DFT results

MgCdHg4Te6 (space group P3m1) / DFT (LDA) / ΔE_f -0.29 eV/atom
TlGeP (space group P3m1) / DFT-HSE06 / wavenumber of the lowest-lying optical phonon at the Brillouin zone centre (negative if imaginary) 35.02 cm⁻¹
ScZn3 (space group P6_3/mmc), on the lattice of TiZn3 / DFT-PBEsol / mean density of states in a window of roughly ±0.2 eV centred on E_F 0.490 states/eV per atom
ordered Sn0.25Ge0.75Se (space group Pm) / DFT-HSE06 / theoretical minimum vertical band gap 1.421 eV
NbMoIr2Al4 (space group P-4m2) / DFT-HSE06 / cell volume per atom 15.2 A^3/atom
NdIr2 (space group Fd-3m) / LDA+U / cell volume per atom 18.0 A^3/atom [experimental value: volume 18.33 Å³/atom (diffraction)]
Ca2PtGaO6 (space group R-3), at 8 GPa / DFT (LDA) / cell volume per atom 10.5 A^3/atom
Zn2InAl3O8 (space group R-3m) / DFT-PBEsol / ΔE_f -2.37 eV/atom
ZrTiSe4 (space group P2/m), +3% biaxial strain in the (100) plane, other dimensions held / rVV10 / E_strained − E_unstrained 16.37 meV per atom / ⟨σ_∥⟩ (tension positive) 3.460 GPa
Ba2Cl5 (space group Ibam) / DFT-PBEsol / wavenumber of the lowest-lying optical phonon at the Brillouin zone centre (negative if imaginary) 57.78 cm⁻¹
InB4N3P2 (space group Imm2) / optB88-vdW / ΔE_f -0.01 eV/atom
ordered Mg0.5Cd0.5Se0.5S0.5 (space group Pmm2), -2.25% biaxial strain in the (001) plane, other dimensions held / HSE03 (remark: without LO-TO splitting) / top zone-centre optical mode 288 cm⁻¹